Computed values

RPBE run on trigonal LiNbO3 (11-20), 10.3 Å film finished: ionization potential = 6.79 eV
WC run on TiO2 (001) (Pnma, #62), 18.0 Å film finished: ionization potential = 6.43 eV [experimental value: TiO2 (P42/mnm): ionisation energy 7.36 eV (single crystal, (001) face, photoelectron spectroscopy)]
GGA-PBE run on LaYO3 (11-20) (P-3m1, #164), 3.8 Å film finished: ionization potential = 4.09 eV
GGA-PBEsol run on ordered In0.5Ga0.5As0.5Sb0.5 (11-20) (R3m, #160), 4.4 Å film finished: ionization potential = 4.97 eV
LDA run on ordered BiSbS1.5Te1.5, free-standing 2D crystal finished: ionization potential = 5.58 eV
r2SCAN+D3(BJ) run on zinc-blende AlP (110), 11.6 Å film finished: ionization potential = 6.02 eV
r²SCAN run on γ''-FeN (110), 6.0 Å film (remark: doubtful) finished: ionization potential = 5.30 eV
rev-vdW-DF2 run on ordered Cd0.5Zn0.5S (11-20) (P3m1, #156), 5.9 Å film finished: ionization potential = 6.25 eV
GGA-PBEsol run on ordered Hg0.5Zn0.5Se (10-10) (P63mc, #186), 3.6 Å film finished: ionization potential = 5.40 eV
PBE0@PBE run on AgSbBr4 (P2/m), sheet, 3 layers finished: ionization potential = 7.45 eV
r²SCAN run on Ge4Si3C (11-20) (P3m1, #156), 3.7 Å film finished: ionization potential = 5.02 eV
PBE+D3(BJ) run on ordered GaTe0.5Se0.5 (P3m1, #156), free-standing 2D crystal, 1 layer (remark: doubtful) finished: ionization potential = 5.44 eV